{"formula": "TaIrPdNi", "sg": "I-4m2", "xc": "MACE-MPA-0 (machine-learned potential)", "formation energy per atom [eV per atom]": -0.44}
{"formula": "monoclinic ordered Ga0.25Al0.75As0.75Sb0.25", "sg": "Cm", "xc": "r2SCAN+rVV10", "remark": "doubtful: it includes the strain energy of another functional's geometry", "formation energy per atom [eV per atom]": -0.46}
{"formula": "tetragonal Sr4As2N", "sg": "I4/mmm", "xc": "HSE06", "remark": "doubtful: it includes the strain energy of another functional's geometry", "formation energy per atom [eV per atom]": -0.93}
{"formula": "tetragonal Zr4PtAg", "sg": "P4/mmm", "xc": "r²SCAN", "formation energy per atom [eV per atom]": -0.44}
{"formula": "tetragonal TaNb2Si2", "sg": "P4/mbm", "xc": "PBEsol", "formation energy per atom [eV per atom]": -0.70}
{"formula": "orthorhombic WAu3", "sg": "Pmmm", "xc": "optB86b-vdW", "remark": "doubtful: it includes the strain energy of another functional's geometry", "formation energy per atom [eV per atom]": 0.33}
{"formula": "orthorhombic TiTa3", "sg": "Cmcm", "xc": "HSE06", "remark": "doubtful: it includes the strain energy of another functional's geometry", "formation energy per atom [eV per atom]": 0.07}
{"formula": "hexagonal HfNiP", "sg": "P-6m2", "xc": "PBEsol", "formation energy per atom [eV per atom]": -1.17}
{"formula": "orthorhombic Hf2ZrAlC4", "sg": "Pmmm", "xc": "PET-OMAD-S (machine-learned potential)", "formation energy per atom [eV per atom]": -0.53}
{"formula": "orthorhombic In3Ni2", "sg": "Immm", "xc": "BEEF-vdW", "formation energy per atom [eV per atom]": 0.06, "experimental value": "In3Ni2 (P-3m1): formation enthalpy = -0.215 eV per atom (at 298 K)"}
{"formula": "Li3YAs2", "sg": "P-3m1", "xc": "HSE06", "remark": "doubtful: it includes the strain energy of another functional's geometry", "formation energy per atom [eV per atom]": -1.16}
{"formula": "orthorhombic ordered KLiTe0.5Se0.5", "sg": "Pmc21", "xc": "PET-OMAD-S (machine-learned potential)", "formation energy per atom [eV per atom]": -1.10}
{"formula": "tetragonal Ir3PtSi4", "sg": "P4/mmm", "xc": "MS1", "remark": "doubtful: it includes the strain energy of another functional's geometry", "formation energy per atom [eV per atom]": -0.21}
{"formula": "orthorhombic ordered Mg0.75Zn0.25O", "sg": "Pmm2", "xc": "rSCAN", "remark": "doubtful: it includes the strain energy of another functional's geometry", "formation energy per atom [eV per atom]": -2.65}
{"formula": "rhombohedral TaV5C3", "sg": "R3", "xc": "MS0", "remark": "doubtful: it includes the strain energy of another functional's geometry", "formation energy per atom [eV per atom]": -0.47}
{"formula": "orthorhombic SrSnSSe", "sg": "Pmm2", "xc": "r²SCAN", "formation energy per atom [eV per atom]": -1.41}
{"formula": "SrCaS2", "sg": "R-3m", "xc": "PBEsol", "formation energy per atom [eV per atom]": -2.21}
{"formula": "tetragonal BeHgGeS4", "sg": "I-4", "xc": "SevenNet-0 (machine-learned potential)", "formation energy per atom [eV per atom]": -0.46}
{"formula": "tetragonal NbIr2Ga", "sg": "I4/mmm", "xc": "MACE-MPA-0 (machine-learned potential)", "formation energy per atom [eV per atom]": -0.55}
{"formula": "triclinic CdIn2TeSSe2", "sg": "P1", "xc": "PET-OMAD-S (machine-learned potential)", "formation energy per atom [eV per atom]": -0.49}
{"formula": "tetragonal Os6AlSi", "sg": "P4/mmm", "xc": "PET-OMat-S (machine-learned potential)", "formation energy per atom [eV per atom]": 0.29}
{"formula": "trigonal LiLuS2", "sg": "P-3m1", "xc": "r²SCAN", "formation energy per atom [eV per atom]": -2.07}
{"formula": "tetragonal Mg9InGa2", "sg": "P4/mmm", "xc": "HSE06", "remark": "doubtful: it includes the strain energy of another functional's geometry", "formation energy per atom [eV per atom]": -0.08}
{"formula": "trigonal ordered Cd0.5Hg0.5S0.25Se0.75", "sg": "P3m1", "xc": "HSE06", "remark": "doubtful: it includes the strain energy of another functional's geometry", "formation energy per atom [eV per atom]": -0.51}
{"formula": "hexagonal Ti2TaCu6", "sg": "P6/mmm", "xc": "PBEsol", "formation energy per atom [eV per atom]": -0.09}
{"formula": "tetragonal ZrTi2CuIn2", "sg": "I4/mmm", "xc": "AM05", "remark": "doubtful: it includes the strain energy of another functional's geometry", "formation energy per atom [eV per atom]": -0.19}
{"formula": "rhombohedral ordered TaAs0.5P0.5", "sg": "R3m", "xc": "LDA", "remark": "doubtful: it includes the strain energy of another functional's geometry", "formation energy per atom [eV per atom]": -0.52}
{"formula": "Al5N3O3", "sg": "Pmm2", "xc": "LDA", "formation energy per atom [eV per atom]": -2.39}
{"formula": "orthorhombic LaLuSe3", "sg": "Pnma", "xc": "MACE-MPA-0 (machine-learned potential)", "formation energy per atom [eV per atom]": -1.96}
{"formula": "tetragonal MnGaAl2", "sg": "I4/mmm", "xc": "LDA", "formation energy per atom [eV per atom]": -0.16}
{"formula": "rhombohedral NaAgF6", "sg": "R-3", "xc": "r²SCAN", "formation energy per atom [eV per atom]": -1.44}
{"formula": "trigonal KPbIrH6", "sg": "P3m1", "xc": "PBEsol", "formation energy per atom [eV per atom]": -0.18}